Calculated properties

[DFT (LDA)] Ge₃H, 2D slab, fluorine replacing the outermost hydrogen: conduction band minimum below the vacuum level = 7.04 eV
[DFT-PBE] orthorhombic AlBPSb (Pmm2), neutral v_Al, periodic cell with 32 atoms (remark: doubtful): density of electronic states g(E) within roughly 0.4 eV on either side of the Fermi level = 0.098 states/eV per atom
[r²SCAN+rVV10] orthorhombic TiW (010) (Cmmm), slab thickness = 9.0 Å (remark: doubtful: it includes the strain energy of another functional's geometry): surface energy per unit area = 2.91 J/m2
[DFT-PBEsol] triclinic BrMoTe₄ (P-1), Sb_Te (site 1 of 4), 1 of 16 replaced (remark: doubtful: it includes the strain energy of another functional's geometry): substitution energy E_sub = 0.77 eV
[DFT-PBE] trigonal PtSeTe (11-20) (P3m1), slab thickness = 3.9 Å: ionization potential = 4.21 eV
[DFT-PBE] rhombohedral C₃Ge₂Si₅ (R3m): density of electronic states g(E) within roughly 0.4 eV on either side of the Fermi level = 0.183 states/eV per atom
[DFT-r2SCAN] orthorhombic Al₄GaP₅ (100) (Imm2), slab thickness = 3.9 Å: conduction band minimum below the vacuum level = 3.63 eV
[DFT-PBE] ThCr2Si2-type Co₂P₂Sr (101), slab thickness = 10.6 Å: density of electronic states g(E) within roughly 0.2 eV on either side of the Fermi level = 0.643 states/eV per atom, maximum atom-resolved spin moment = 0.000 Bohr magnetons
[MACE-MPA-0+D3(BJ) (machine-learned potential)] Sc3Al2N5 (Immm), (001) surface, 22.8 Å film: surface energy per unit area = 3.14 J/m2
[DFT-r2SCAN] orthorhombic NiSi₂Ti (100) (Pmn2₁), slab thickness = 7.6 Å: workfunction = 4.36 eV
[WC] S₆TiZr₂, 2D slab: conduction band minimum below the vacuum level = 5.56 eV
[DFT (LDA)] 3R-WS2 (R3m), sheet, 2 layers (remark: doubtful): ionization potential = 5.43 eV; vs experimental value: WS2 (R3m): ionisation energy = 5.74 eV (film, 1 layer)